Computed values

Calculations on tetragonal Fe-Ir compound Fe4Ir (I4/m) with HSE06 hybrid DFT yield a net spin moment of 2.60 μB/atom.
With vdW-DF-C09, we obtain for monoclinic Ba6SSe3Te2 (C2/m) (remark: doubtful: it includes the strain energy of another functional's geometry) a formation energy per atom of -2.16 eV per atom.
With DFT-LDA, we obtain for tetragonal Ta-In compound Ta3In (P4/mmm) a density of states within about 0.2 eV of the Fermi energy of 0.574 states/eV per atom and a mean Fermi speed of 3.559 10⁵ m/s.
With DFT (PBEsol), we obtain for monoclinic cesium indium bromide CsInBr2 (C2/c) (remark: without LO-TO splitting) a maximum zone-center phonon frequency (no LO-TO splitting) of 103 cm-1.
With PET-MAD-S 1.6 (machine-learned potential), we obtain for tetragonal magnesium tungsten oxide MgWO4 (I41/a) (remark: without LO-TO splitting) a maximum zone-center phonon frequency (no LO-TO splitting) of 922 cm-1. Experiment gives MgWO4 (P2/c) a highest zone-centre phonon of 917 cm⁻¹ (Raman spectroscopy).
Calculations on orthorhombic V-Cu-Pd compound V2Cu5Pd (C222) with DFT (PBEsol) (remark: not the ground state) yield a computed band-gap energy of 0.00 eV.
Calculations on tetragonal AgCu2PTe4 (I-42m) with r2SCAN meta-GGA yield a lowest Γ-point phonon frequency excluding acoustic modes (imaginary reported as negative) of 32.03 cm-1, a lattice thermal conductivity (κxx + κyy + κzz)/3 at 300 K of 2.415 W/(m K), a κph(300 K) perpendicular to the c axis of 2.510 W/(m K), a c-axis component of the lattice thermal conductivity tensor at 300 K of 2.225 W/(m K) and an isotropic average of the lattice thermal conductivity tensor at 300 K in the absence of isotopic disorder of 2.429 W/(m K).
Calculations on orthorhombic V-Fe compound V2Fe (Cmcm) (in the unit cell of Ti2Fe) with DFT (PBEsol) yield a lowest Γ-point phonon frequency excluding acoustic modes (imaginary reported as negative) of 112.4 cm-1.
Calculations on tetragonal ordered Ga0.2Al0.8N (I-4) with DFT (PBEsol) (remark: without LO-TO splitting) yield a maximum zone-center phonon frequency (no LO-TO splitting) of 721 cm-1.
With SevenNet-l3i5 (machine-learned potential), we obtain for NiNb (P21/m) (on the lattice of NiHf) (remark: doubtful) a lowest Γ-point phonon frequency excluding acoustic modes (imaginary reported as negative) of 40.46 cm-1.
Calculations on tetragonal Ag-Pd-Zn compound Ag2Pd3Zn (P4/mmm) with optB88-vdW yield a density of states within about 0.2 eV of the Fermi energy of 0.305 states/eV per atom.
Calculations on tetragonal Mo-Al compound Mo4Al3 (I4/mmm) with MS0 yield a density of states within about 0.2 eV of the Fermi energy of 0.607 states/eV per atom.